Simulation summary

| compound | symmetry | case | functional | result | experiment |
|---|---|---|---|---|---|
| Ga3PAs2 | P3m1 | on the lattice of Al3PAs2 | MACE-MPA-0 (machine-learned potential) | Hill shear modulus 38.83 GPa; Young's modulus E in the Hill approximation 99.46 GPa; single-crystal elastic constant C11 134.0 GPa; single-crystal elastic constant C12 50.26 GPa; single-crystal elastic constant C13 42.32 GPa; single-crystal elastic constant C33 142.7 GPa | - |
| W | Im-3m | - | GFN1-xTB (tight binding) | Hill shear modulus 140.6 GPa; Young's modulus E in the Hill approximation 361.8 GPa; single-crystal elastic constant C11 424.7 GPa; single-crystal elastic constant C12 212.7 GPa; single-crystal elastic constant C44 169.8 GPa; Poisson's ratio ν$_H$ in the Hill approximation 0.287 | shear modulus 153 GPa (bcc), Young's modulus 410 GPa (wire), C11 501 GPa (cubic, single crystal, 293 K), C12 198 GPa (cubic, single crystal, 293 K), C44 152 GPa (single crystal, 298 K), Poisson's ratio 0.29 (soft) |
| monoclinic KCrP$_2$O$_7$ | No. 5 | - | PET-OMat-S (machine-learned potential) | Hill shear modulus 19.99 GPa; Young's modulus E in the Hill approximation 51.43 GPa; Poisson's ratio ν$_H$ in the Hill approximation 0.286; longitudinal sound speed in the polycrystalline material 5.159 km s⁻¹; S-wave velocity of the polycrystalline material 2.822 km s⁻¹; Debye temperature from elastic wave velocities 372.3 K | - |
| cubic AlN | No. 216 | - | r2SCAN | Hill shear modulus 134.6 GPa; Young's modulus E in the Hill approximation 333.1 GPa; single-crystal elastic constant C11 310.2 GPa; single-crystal elastic constant C12 161.8 GPa; single-crystal elastic constant C44 200.5 GPa | AlN (P63mc): shear modulus 130 GPa (polycrystal, ultrasonic), Young's modulus 320 GPa (ceramic, 170 W/m/K grade substrate) |